Within DFT (PBEsol), SnZrBr₆ (R-3) is found to have an elastic constant C13 of 12.77 GPa, an elastic constant C33 of 32.05 GPa, an elastic constant C44 of 15.29 GPa, a Poisson's ratio (Hill) of 0.246, an isotropic aggregate VP of 2.615 km/s and a transverse sound velocity vt of the polycrystalline aggregate of 1.517 km/s.

NbRuRhAl (P4mm) was studied in DFT (PBEsol), where its elastic constant C13 equals 192.3 GPa, its elastic constant C33 equals 306.2 GPa, its elastic constant C44 equals 110.7 GPa, its Poisson's ratio (Hill) equals 0.321, its isotropic aggregate VP equals 6.127 km/s and its transverse sound velocity vt of the polycrystalline aggregate equals 3.148 km/s.

Ti₂CrRh (P4/mmm) was studied in DFT-LDA, where its elastic constant C13 equals 136.9 GPa, its elastic constant C33 equals 366.6 GPa, its elastic constant C44 equals 69.89 GPa, its Poisson's ratio (Hill) equals 0.331, its isotropic aggregate VP equals 6.428 km/s and its transverse sound velocity vt of the polycrystalline aggregate equals 3.234 km/s.

LiAg3Cl4 (I-42m) was studied in DFT (PBEsol), where its elastic constant C13 equals 31.64 GPa, its elastic constant C33 equals 34.66 GPa, its elastic constant C44 equals 4.75 GPa, its Poisson's ratio (Hill) equals 0.452, its isotropic aggregate VP equals 3.025 km/s and its transverse sound velocity vt of the polycrystalline aggregate equals 0.899 km/s.

Within DFT (PBEsol), NaYSSe (R3m) is found to have an elastic constant C13 of 23.79 GPa, an elastic constant C33 of 63.00 GPa, an elastic constant C44 of 24.73 GPa, a Poisson's ratio (Hill) of 0.234, an isotropic aggregate VP of 4.596 km/s and a transverse sound velocity vt of the polycrystalline aggregate of 2.708 km/s.

MgYLuNi₉ (R3m) was studied in DFT (PBEsol), where its elastic constant C13 equals 98.42 GPa, its elastic constant C33 equals 279.7 GPa, its elastic constant C44 equals 67.66 GPa, its frequency of the highest optical mode at Γ in the computed cell equals 335.1 cm^-1, its largest local magnetic moment (spin contribution) equals 0.213 μ_B and its alloy formation enthalpy from the R3m parent compounds MgY₂Ni₉ and MgLu₂Ni₉ equals -6.918 meV/atom.

Within DFT-LDA, GaAlSeS (P3m1) is found to have an elastic constant C13 of 13.01 GPa, an elastic constant C33 of 30.14 GPa, an elastic constant C44 of 8.51 GPa and a Poisson's ratio (Hill) of 0.259.

Fe₄Pt₃Ni (P4/mmm) was studied in DFT (PBEsol), where its elastic constant C13 equals 171.5 GPa, its elastic constant C33 equals 329.4 GPa, its elastic constant C44 equals 131.1 GPa, its largest local magnetic moment (spin contribution) equals 2.861 μ_B, its Poisson's ratio (Hill) equals 0.293 and its isotropic aggregate VP equals 5.144 km/s.

Within DFT (PBEsol), LaYAgAl (P4mm) is found to have an elastic constant C13 of 55.09 GPa, an elastic constant C33 of 89.45 GPa, an elastic constant C44 of 33.64 GPa, a Poisson's ratio (Hill) of 0.309, an isotropic aggregate VP of 3.989 km/s and a transverse sound velocity vt of the polycrystalline aggregate of 2.098 km/s.

Within DFT (PBEsol), Cs2TeCl4Br2 (I4/mmm) is found to have an elastic constant C13 of 7.86 GPa, an elastic constant C33 of 16.44 GPa, an elastic constant C44 of 7.28 GPa, a Poisson's ratio (Hill) of 0.262, an isotropic aggregate VP of 2.221 km/s and a transverse sound velocity vt of the polycrystalline aggregate of 1.261 km/s.

Within DFT (PBEsol), Fe₄IrAl₅ (P4/mmm) is found to have an elastic constant C13 of 147.9 GPa, an elastic constant C33 of 308.3 GPa, an elastic constant C44 of 148.3 GPa, a largest local magnetic moment (spin contribution) of 0.771 μ_B, a Poisson's ratio (Hill) of 0.256 and an isotropic aggregate VP of 6.814 km/s.

Within DFT (PBEsol), Rb₂NaRhBr₆ (P-3m1) is found to have an elastic constant C13 of 2.07 GPa, an elastic constant C33 of 16.54 GPa, an elastic constant C44 of 2.93 GPa, a Poisson's ratio (Hill) of 0.254, an isotropic aggregate VP of 2.041 km/s and a transverse sound velocity vt of the polycrystalline aggregate of 1.172 km/s.

Fe₄Co₅ (I4/mmm) was studied in DFT (PBEsol), where its elastic constant C13 equals 181.1 GPa, its elastic constant C33 equals 303.9 GPa, its elastic constant C44 equals 148.7 GPa, its largest local magnetic moment (spin contribution) equals 2.644 μ_B, its Poisson's ratio (Hill) equals 0.298 and its isotropic aggregate VP equals 6.405 km/s.

Within DFT (PBEsol), VAu8 (I4/mmm) (remark: not the ground state) is found to have an elastic constant C13 of 165.4 GPa, an elastic constant C33 of 181.9 GPa, an elastic constant C44 of 39.12 GPa, a largest local magnetic moment (spin contribution) of 2.343 μ_B, a Poisson's ratio (Hill) of 0.440 and an isotropic aggregate VP of 3.324 km/s.

Within DFT (PBEsol), Co₃Pd₂Ni₃ (P3m1) is found to have an elastic constant C13 of 136.7 GPa, an elastic constant C33 of 384.0 GPa, an elastic constant C44 of 67.40 GPa, a largest local magnetic moment (spin contribution) of 1.877 μ_B and a Poisson's ratio (Hill) of 0.325.

Within DFT (PBEsol), Li₂NbVSe₄ (P-6m2) is found to have an elastic constant C13 of 36.99 GPa, an elastic constant C33 of 109.6 GPa, an elastic constant C44 of 46.43 GPa, a Poisson's ratio (Hill) of 0.215, an isotropic aggregate VP of 4.914 km/s and a transverse sound velocity vt of the polycrystalline aggregate of 2.961 km/s.

BaMg₂Au (R3m) was studied in DFT (PBEsol), where its elastic constant C13 equals 19.05 GPa, its elastic constant C33 equals 34.21 GPa, its elastic constant C44 equals 10.52 GPa, its Poisson's ratio (Hill) equals 0.318, its isotropic aggregate VP equals 3.007 km/s and its transverse sound velocity vt of the polycrystalline aggregate equals 1.554 km/s.

Within rVV10, RhMn₃Te₈ (R-3m) is found to have an elastic constant C13 of 21.43 GPa, an elastic constant C33 of 46.56 GPa, an elastic constant C44 of 6.52 GPa, a largest local magnetic moment (spin contribution) of 3.133 μ_B and a Poisson's ratio (Hill) of 0.336.

FeRhPd (P4/nmm) was studied in DFT (PBEsol), where its elastic constant C13 equals 162.0 GPa, its elastic constant C33 equals 293.5 GPa, its elastic constant C44 equals 125.6 GPa, its largest local magnetic moment (spin contribution) equals 2.794 μ_B, its Poisson's ratio (Hill) equals 0.297 and its isotropic aggregate VP equals 5.547 km/s.

AuAg₂Sn (I-4m2) was studied in DFT (PBEsol), where its elastic constant C13 equals 105.4 GPa, its elastic constant C33 equals 130.4 GPa, its elastic constant C44 equals 34.95 GPa, its Poisson's ratio (Hill) equals 0.408, its isotropic aggregate VP equals 3.355 km/s and its transverse sound velocity vt of the polycrystalline aggregate equals 1.320 km/s.

FeMn₂CoNi₈ (P-31m) was studied in DFT (PBEsol), where its elastic constant C13 equals 96.30 GPa, its elastic constant C33 equals 405.1 GPa, its elastic constant C44 equals 82.38 GPa, its frequency of the highest optical mode at Γ in the computed cell equals 303.3 cm^-1, its largest local magnetic moment (spin contribution) equals 2.766 μ_B and its Poisson's ratio (Hill) equals 0.280.

ScZrPSe (R3m) was studied in DFT (PBEsol), where its elastic constant C13 equals 79.88 GPa, its elastic constant C33 equals 194.4 GPa, its elastic constant C44 equals 78.72 GPa, its Poisson's ratio (Hill) equals 0.266, its isotropic aggregate VP equals 5.932 km/s and its transverse sound velocity vt of the polycrystalline aggregate equals 3.349 km/s.

Within r2SCAN meta-GGA, Sc₂MnRh₃ (P-3m1) is found to have an elastic constant C13 of 106.1 GPa, an elastic constant C33 of 260.1 GPa, an elastic constant C44 of 70.87 GPa, a largest local magnetic moment (spin contribution) of 4.118 μ_B, a Poisson's ratio (Hill) of 0.301 and an isotropic aggregate VP of 5.611 km/s.

Within DFT (PBEsol), YAgSSe (R-3m) is found to have an elastic constant C13 of 54.24 GPa, an elastic constant C33 of 98.56 GPa, an elastic constant C44 of 26.07 GPa, a Poisson's ratio (Hill) of 0.376, an isotropic aggregate VP of 4.103 km/s and a transverse sound velocity vt of the polycrystalline aggregate of 1.832 km/s.

RuCo₂Ni (P4/mmm) was studied in DFT (PBEsol), where its elastic constant C13 equals 186.9 GPa, its elastic constant C33 equals 336.6 GPa, its elastic constant C44 equals 163.3 GPa, its largest local magnetic moment (spin contribution) equals 1.244 μ_B and its Poisson's ratio (Hill) equals 0.275.

Within DFT (PBEsol), HgZn₅Se₂Te₄ (P3) is found to have an elastic constant C13 of 30.50 GPa, an elastic constant C33 of 100.8 GPa, an elastic constant C44 of 18.45 GPa and a Poisson's ratio (Hill) of 0.312.

Ni₂Pd₄AgBi (P4/mmm) was studied in DFT (PBEsol), where its elastic constant C13 equals 148.6 GPa, its elastic constant C33 equals 210.4 GPa, its elastic constant C44 equals 62.12 GPa, its frequency of the highest optical mode at Γ in the computed cell equals 215.0 cm^-1, its largest local magnetic moment (spin contribution) equals 0.318 μ_B and its alloy formation enthalpy from the P4/mmm parent compounds Pd₆AgBi and Ni₆AgBi equals 29.97 meV/atom.

Within DFT (PBEsol), CsRbAuCl (R3m) is found to have an elastic constant C13 of 10.79 GPa, an elastic constant C33 of 18.97 GPa, an elastic constant C44 of 10.11 GPa, a Poisson's ratio (Hill) of 0.300, an isotropic aggregate VP of 2.108 km/s and a transverse sound velocity vt of the polycrystalline aggregate of 1.126 km/s.

FeNbGe₂ (P4/nmm) was studied in DFT (PBEsol), where its elastic constant C13 equals 112.1 GPa, its elastic constant C33 equals 230.8 GPa, its elastic constant C44 equals 104.2 GPa, its largest local magnetic moment (spin contribution) equals 2.482 μ_B, its Poisson's ratio (Hill) equals 0.280 and its isotropic aggregate VP equals 5.796 km/s.

Pt₂CuAl (I4/mmm) was studied in DFT (PBEsol), where its elastic constant C13 equals 191.1 GPa, its elastic constant C33 equals 265.6 GPa, its elastic constant C44 equals 104.4 GPa, its Poisson's ratio (Hill) equals 0.335, its isotropic aggregate VP equals 4.748 km/s and its transverse sound velocity vt of the polycrystalline aggregate equals 2.364 km/s.

Co₂FeAl (I4/mmm) was studied in DFT (PBEsol), where its elastic constant C13 equals 166.2 GPa, its elastic constant C33 equals 295.2 GPa, its elastic constant C44 equals 155.7 GPa, its largest local magnetic moment (spin contribution) equals 2.736 μ_B, its Poisson's ratio (Hill) equals 0.277 and its isotropic aggregate VP equals 6.888 km/s. As measured, CoFe0.5Al0.5 (Pm-3m) has an ordered moment of 2.68 μB (film, 10 nm, for Fe, 300 K, XMCD sum rules).

YMnAu₄ (P4/mmm) was studied in DFT (PBEsol), where its elastic constant C13 equals 108.9 GPa, its elastic constant C33 equals 194.8 GPa, its elastic constant C44 equals 41.78 GPa, its largest local magnetic moment (spin contribution) equals 3.978 μ_B and its Poisson's ratio (Hill) equals 0.367.